{"compound": "rubidium copper scandium sulfide RbCu₃Sc₂S₅", "space_group": "#63", "method": "r2SCAN", "calculated smallest valence-to-conduction band separation at the same k-point [eV]": 1.29}
{"compound": "Sr2CrO4", "space_group": "P21/m", "experiment": "Sr2CrO4 (I4/mmm): band gap 0.3 eV (film, in-plane optical conductivity)", "method": "HSE06", "calculated smallest valence-to-conduction band separation at the same k-point [eV]": 3.51}
{"compound": "RbTlMgF4", "space_group": "I4mm", "method": "r2SCAN", "calculated smallest valence-to-conduction band separation at the same k-point [eV]": 4.66, "calculated band gap in the presence of spin-orbit coupling [eV]": 4.36}
{"compound": "barium iron iridium oxide BaFeIrO₆", "space_group": "#149", "method": "HSE06", "calculated smallest valence-to-conduction band separation at the same k-point [eV]": 0.87}
{"compound": "Ba3ZnSb2O9", "space_group": "P63/mmc", "method": "HSE06", "calculated smallest valence-to-conduction band separation at the same k-point [eV]": 4.13, "calculated band gap in the presence of spin-orbit coupling [eV]": 4.13, "calculated spin-orbit-corrected direct band-gap energy [eV]": 4.13}
{"compound": "sodium neptunium vanadium chloride NaNpVCl₆", "space_group": "#163", "method": "r2SCAN+U+rVV10", "calculated smallest valence-to-conduction band separation at the same k-point [eV]": 1.90, "calculated band gap in the presence of spin-orbit coupling [eV]": 1.75}
{"compound": "lithium barium lanthanum chloride LiBaLaCl₆", "space_group": "#163", "method": "HSE06", "calculated smallest valence-to-conduction band separation at the same k-point [eV]": 6.61, "calculated band gap in the presence of spin-orbit coupling [eV]": 6.48}
{"compound": "BaTh(PO₄)₂", "space_group": "#15", "method": "HSE06", "calculated smallest valence-to-conduction band separation at the same k-point [eV]": 7.50, "calculated band gap in the presence of spin-orbit coupling [eV]": 7.46, "calculated spin-orbit-corrected direct band-gap energy [eV]": 7.46}